Measurements on CsI3 (Pnma) find a = 11.09, b = 6.86, c = 9.98 Å (diffraction, on the paper's own axes). DFT-PBE predicts that CsI3 (Pnma) has a cell parameter a of 11.27 Å, a b of 7.242 Å and a unit-cell parameter c of 10.49 Å.

DFT-PBE gives Fe<sub>2</sub>CoNi (P4/mmm, tetragonal) a cell parameter a of 2.905 Å and a unit-cell parameter c of 5.458 Å.